Computed values

Compound & Space group & System & Method & Remark & Result & measured \\
\hline
SbBN$_{2}$ & Cmm2 & - & optB88-vdW & - & cell volume per atom 13.8 Å^3/atom & - \\
HfZrTi$_{2}$O$_{8}$ & Cm & -2% uniaxial strain along [010] & r2SCAN & - & maximum distance from Ti to its first-shell neighbors 2.045 angstrom; average strain perpendicular to the loading direction 0.519 % & - \\
MgCdGe2O4 & R3m & - & PBEsol & - & calculated direct band gap 1.249 eV & - \\
hafnium(IV) oxide & C2/m & - & SevenNet-0 (machine-learned potential) & - & cell volume per atom 14.7 Å^3/atom & HfO2 (P21/c): volume 11.53 Å³/atom (diffraction) \\
lithium indate & P4/nmm & - & r2SCAN+D3(BJ) & - & CBM effective mass 0.45 m₀ & - \\
Sr2TiSnO6 & Pmm2 & at 2.5 GPa & rigid-ion Morse (force field) & doubtful & cell volume per atom 12.6 Å^3/atom & - \\
Zn$_{5}$Sn & R32 & - & PET-MAD-S 1.6 (machine-learned potential) & without LO-TO splitting & highest optical phonon frequency at Γ 202 cm^-1 & - \\
BaCdBiF & P4/nmm & +1% uniaxial strain along [001] & PBE & - & softest optical mode frequency at q = 0 (negative if unstable) 26.07 cm^-1 & - \\
Al$_{2}$CS & R3m & - & PBE & - & compression modulus 88 GPa & - \\
stannite CuZn$_{2}$GaS$_{4}$ & - & - & PBEsol & doubtful & low-frequency dielectric constant 9.9 & - \\
HgZnSe2 & P3m1 & -0.8% biaxial strain in the (10-10) plane & PBE & - & strain energy 0.997 meV atom⁻¹; direction-averaged in-plane stress σ$_{ip}$ (positive for tension) -0.627 GPa & - \\
InAuP$_{2}$ & P$\bar{4}$m2 & - & PET-OMat-S (machine-learned potential) & - & formation energy per atom 0.05 eV/atom & - \\